[GGA-PBEsol] FePtPdNi (P2/m): E_form = -0.09 eV/atom
[PBE+D3(BJ)] MgHg3Se4 (Pm): theoretical electronic band gap = 0.00 eV
[LDA] ordered LaGa0.5Al0.5S3 (C2/m, monoclinic): electron effective mass = 0.43 m_0
[optB88-vdW] Ti4Rh5Ni (P4/mmm): density of states N(E) averaged over approximately E_F ± 0.2 eV = 0.943 states/eV per atom
[GGA-PBE] ordered HgSe0.25Te0.75 (P-43m, cubic), -2.4% axial strain in the [111] direction: E_strained − E_unstrained = 2.794 meV per atom, applied uniaxial stress (σ > 0 for tension) = -1.074 GPa
[GGA-PBE] t-hafnium(IV) oxide, external pressure of 8 GPa: atomic volume = 10.8 Å^3/atom; vs experiment: HfO2 (P21/c) at ambient pressure: volume = 11.53 Å³/atom (diffraction)
[PET-MAD-S 1.6 (machine-learned potential)] GaAl3As4 (Amm2) (remark: without LO-TO splitting): maximum zone-center phonon frequency (no LO-TO splitting) = 379 cm^-1
[LDA] scandium(III) nitride (ScN) (Fm-3m, cubic), external pressure of 16 GPa: density of states N(E) averaged over approximately E_F ± 0.2 eV = 0.039 states/eV per atom
[EAM (force field)] L10 PtCo: lowest optical phonon frequency at Γ (imaginary shown as negative) = 171.5 cm^-1
[PET-OMat-S (machine-learned potential)] Lu2Ni3Si5 (Ibam), -1% uniaxial strain along [010]: E_strained − E_unstrained = 0.668 meV per atom, applied uniaxial stress (σ > 0 for tension) = -1.426 GPa
[MACE-MPA-0 (machine-learned potential)] Al2BiLaO6 (Imm2, orthorhombic): atomic volume = 11.3 Å^3/atom
[LDA] CoGeTe2 (C2/m, monoclinic): E_form = 0.01 eV/atom
[r²SCAN] SnHfSiGeTe8, two-dimensional (2D) nanosheet (remark: doubtful): VBM depth below vacuum = 4.88 eV
[GGA-PBE] SnHfW2Se8 (C2/m, monoclinic): E_form = -0.54 eV/atom
[r²SCAN] Te2Ta2Se9 (Fdd2, orthorhombic): directionally averaged hole effective mass (harmonic mean) = 0.813 m_0
[GGA-PBEsol] La3Si2N3O4 (I-4m2): electron effective mass = 0.50 m_0
[rev-vdW-DF2] WNbSi4 (C2/m, monoclinic), +0.75% axial strain in the [010] direction: density of states N(E) averaged over approximately E_F ± 0.2 eV = 0.257 states/eV per atom
[r²SCAN+D4] Al4Te2SeS (P3m1), +1.5% biaxial strain in the (0001) plane: E_strained − E_unstrained = 3.970 meV per atom, average of the two in-plane principal stresses (tension taken as positive) = 1.529 GPa
[PET-OMAD-S (machine-learned potential)] SnCdCs2Cl6 (P4/mmm, tetragonal) (remark: without LO-TO splitting): maximum zone-center phonon frequency (no LO-TO splitting) = 240 cm^-1
[GGA-PBEsol] LiFeN (P63mc), -1.5% uniaxial strain along [0001] (remark: without LO-TO splitting): maximum zone-center phonon frequency (no LO-TO splitting) = 752 cm^-1
[SevenNet-0 (machine-learned potential)] Os2ThGe2 (I4/mmm, tetragonal): shear modulus (VRH average) = 23.64 GPa, modulus of elasticity (Hill average) = 67.29 GPa, elastic modulus C11 = 185.7 GPa, elastic modulus C12 = 116.3 GPa, elastic modulus C13 = 128.9 GPa, elastic modulus C33 = 195.4 GPa
[GGA-PBEsol] Ge4Si3C (Cm, monoclinic), (001)-plane biaxial strain: -3.6%: atomic volume = 17.9 Å^3/atom
[GGA-PBEsol] L12 Zn3Ti (Pm-3m, cubic): density of states N(E) averaged over approximately E_F ± 0.2 eV = 0.765 states/eV per atom, average v_F = 3.670 10⁵ m/s, shear modulus (VRH average) = 50.75 GPa, modulus of elasticity (Hill average) = 132.9 GPa, elastic modulus C11 = 146.1 GPa, elastic modulus C12 = 101.0 GPa
[PBE+D3(BJ)] As2CO5 (Imm2, orthorhombic): electron effective mass = 0.49 m_0